We ran rev-vdW-DF2 on Mo2SeTe3 [P21/m, monoclinic] and found that its ΔEf is -0.35 eV/atom.

When the (010) surface of MnP-type CrAs (7.2 Å slab) is calculated with r2SCAN, the WF is 5.04 eV.

When Pb substituting for Li in ilmenite-type LiNbO3 [R-3] (1 in 8) is calculated with PBE, the computed largest Eg near the Fermi energy is 2.591 eV and the computed energy gap between occupied and unoccupied states is 0.203 eV. When undoped LiNbO3 (R3c) is measured, the optical gap is 3.78 eV.

We ran rSCAN on the (10-10) surface of wurtzite AlN [P63mc, hexagonal] (8.1 Å slab) (remark: doubtful: it includes the strain energy of another functional's geometry) and found that its surface energy is 2.37 J/m².

We ran r2SCAN on neutral B(i) in Mg3ZnIn2 [P-62m, hexagonal] (relative to the pure elements, supercell of 36 atoms) (remark: doubtful) and found that its formation enthalpy is 1.63 eV.

When Pt4SiGe [Cmmm, orthorhombic] is calculated with PBE, the DOS within ~0.4 eV of EF is 0.275 states/eV per atom.

We ran PBEsol on L12 ScPd3 [Pm-3m] and found that its ΔEf is -0.86 eV/atom.

When SrTiO3 [P4/mbm, tetragonal] is calculated with rigid-ion Morse (force field), the bulk elastic modulus is 169 GPa. When SrTiO3 (cubic, Pm-3m) is measured, the bulk modulus is 183 GPa (polycrystal, 293 K, isotropic average from single-crystal data).

We ran vdW-DF-cx on rhombohedral Al4C3 [R-3m] (under -1.5% of biaxial strain in the (0001) plane) and found that its computed largest Eg near the Fermi energy is 1.221 eV and its computed energy gap between occupied and unoccupied states is 1.221 eV. In the lab, unstrained Al4C3 (R-3m) shows a band gap of 2.3 eV (single crystal, optical absorption).

We ran PBEsol on Hg substituting for Al in GaAlAs2 [P3m1] (under -0.8% of biaxial strain in the (0001) plane, 1 in 9) and found that its ΔE_sub is 1.77 eV.

We ran MACE-MPA-0 (machine-learned potential) on a neutral Al vacancy in Co2FeAl [Fm-3m] (32-atom cell, from the pure elements) and found that its formation enthalpy is 3.17 eV.

We ran BLYP on Cr(Mn) in Ba2MnO3 [C2/c, monoclinic] (sublattice concentration 1/4) (remark: not the ground state) and found that its total spin magnetic moment of the cell is 19 Bohr magnetons and its largest local magnetic moment (spin contribution) is 4.195 Bohr magnetons.

When Co(Mn) in MnFeTi2O6 [R3, rhombohedral] (sublattice concentration 1/4) is calculated with r2SCAN (remark: doubtful: it includes the strain energy of another functional's geometry), the ΔE_sub is 1.80 eV.

When the (110) surface of CsCl-type RbI (15.4 Å slab) is calculated with PBEsol+D3, the CBM depth below vacuum is 1.45 eV. Experimentally, RbI (Fm-3m) has an electron affinity of 1.2 eV.

We ran EAM (force field) on the (010) surface of Fe3Co2Ni [Cmmm] (5.8 Å film) and found that its surface energy is 1.73 J/m².

When the (10-10) surface of Ta2Nb2BC [P-3m1, trigonal] (5.4 Å slab) is calculated with LDA, the WF is 4.09 eV.

When the (100) surface of Ag2Ti2SiGe [Pmn21, orthorhombic] (5.7 Å slab) is calculated with LDA, the computed E_gap is 0.00 eV.

We ran r2SCAN+rVV10 on neutral B(i) in NbVC [P3m1, trigonal] (relative to the pure elements, supercell of 27 atoms) (remark: doubtful: it includes the strain energy of another functional's geometry) and found that its formation enthalpy is -0.66 eV.

We ran PET-MAD-S 1.6 (machine-learned potential) on Sn3Si [Imm2, orthorhombic] and found that its average volume per atom is 31.3 Å³ per atom.

We ran LDA on Cu2SSe [P3m1, trigonal] and found that its DOS within ~0.4 eV of EF is 0.321 states/eV per atom.

When neutral Vac(N) in TaMoN2 [P-3m1, trigonal] (relative to the pure elements, supercell of 36 atoms) is calculated with PBEsol, the formation enthalpy is 2.94 eV.

When S(Sb) (next to 4 Ga) in In2Ga2PSb3 [R3m, rhombohedral] (8.33% S substitution) is calculated with PBEsol, the a-axis length is 4.344 angstrom, the c is 42.37 angstrom, the ⟨dNN⟩ (dopant site, 4-fold coordination) is 2.537 angstrom and the relative change in volume per atom is -1.076 %.

We ran PBE on a neutral In-on-P antisite in InAlPAs [R3m] (28-atom cell, from the pure elements) (remark: doubtful: it includes the strain energy of another functional's geometry) and found that its formation enthalpy is 3.52 eV.

We ran HSE06@PBE on a film with its surfaces parallel to the (11-20) planes of MgZnSe2 (approximately 8 Å thick, with Te on the outermost Se sites) and found that its computed E_gap is 3.28 eV.